HfIn$_{2}$F$_{8}$ [C2/m] / DD-RSH-CAM / calculated direct gap E$_{g}$,dir 6.839 eV
NaHg2InS4 [Cm], on the lattice of AgHg2InS4 / HSE06 / calculated direct gap E$_{g}$,dir 1.476 eV / median of the energy distribution of optical transitions 5.987 eV
C$_{18}$H$_{14}$O$_{2}$Se$_{2}$ [P$\bar{1}$], (010) plane strained biaxially by -0.75% / evGW0@r²SCAN / calculated direct gap E$_{g}$,dir 2.424 eV
Tl$_{2}$S [C2/m] / r2SCAN / calculated direct gap E$_{g}$,dir 0.746 eV; vs measured: Tl2S (R-3): band gap 1.2 eV
CaPb$_{2}$Te$_{2}$Se [Immm] / RS-DDH / calculated direct gap E$_{g}$,dir 1.541 eV
HgCd$_{4}$Se$_{5}$ [I$\bar{4}$] / HSE06 / calculated direct gap E$_{g}$,dir 1.203 eV
ScTaO$_{4}$ [P2$_{1}$] / rev-vdW-DF2 / calculated direct gap E$_{g}$,dir 3.222 eV
La3NbO7 [Cmcm], +1.6% uniaxial strain along [010] / mBEEF / calculated direct gap E$_{g}$,dir 3.617 eV
Mg$_{2}$CuAlS$_{4}$ [I$\bar{4}$2m], in the Mg$_{2}$CuAlSe$_{4}$ lattice / HSE06 / calculated direct gap E$_{g}$,dir 2.852 eV
gamma-MgH$_{2}$ [Pbcn], -1.6% uniaxial strain parallel to [010] / PBE0 / calculated direct gap E$_{g}$,dir 5.466 eV
YAgSe$_{2}$ [C2/m] / TPSSh / calculated direct gap E$_{g}$,dir 2.445 eV
SrCaSiO4 [Cmcm] / DD-r²SCANH / calculated direct gap E$_{g}$,dir 7.170 eV
Sn2HgZnS4 [R3m] / PBEsol (remark: doubtful: the gap is so narrow that the bands may be crossed or inverted) / calculated direct gap E$_{g}$,dir 0.705 eV
Sn$_{2}$Si$_{5}$C [I$\bar{4}$] / PBE0 / calculated direct gap E$_{g}$,dir 1.526 eV
3R-InAgO$_{2}$, shear strain of +1.12% between the [1$\bar{1}$00] and [11$\bar{2}$0] directions / SCAN+rVV10 / calculated direct gap E$_{g}$,dir 1.418 eV; vs measured: unstrained InAgO2 (3-layer polytype, R-3m): smallest direct gap 3.0 eV (powder, diffuse reflectance)
ZnAl$_{2}$O$_{4}$ spinel [Fd$\bar{3}$m], shear strain of +1.5% between the [001] and [110] directions / LDA / calculated direct gap E$_{g}$,dir 4.112 eV
PbCd2SSe2 [Imm2] / HISS+SOC / calculated direct gap E$_{g}$,dir 1.840 eV / hole effective mass (harmonic mean over directions) 0.838 mₑ
CS$_{2}$ [Pbcn] / evGW@r²SCAN / calculated direct gap E$_{g}$,dir 6.812 eV
C$_{6}$H$_{6}$In$_{2}$F$_{2}$S$_{4}$ [P$\bar{1}$], P = 1 GPa / r²SCANh / calculated direct gap E$_{g}$,dir 4.168 eV
Zr$_{4}$Au$_{4}$AlGa$_{3}$ [P$\bar{4}$3m], +3% strain along the [001] axis, no transverse cell relaxation / LDA+SOC / calculated direct gap E$_{g}$,dir 0.362 eV
MgCd$_{5}$ZnTe$_{7}$ [R3m], +2% uniaxial strain parallel to [11$\bar{2}$0] / HSE06 / calculated direct gap E$_{g}$,dir 1.575 eV
In3GaP3Sb [Cm], +3% uniaxial strain along [010] / r²SCAN0 / calculated direct gap E$_{g}$,dir 1.190 eV
ZnHgSeTe [P3m1] / HSE06 / calculated direct gap E$_{g}$,dir 0.182 eV
Hg$_{2}$Be$_{2}$S$_{3}$Te [Cm] / HSE06 / calculated direct gap E$_{g}$,dir 1.521 eV / median of the energy distribution of optical transitions 6.039 eV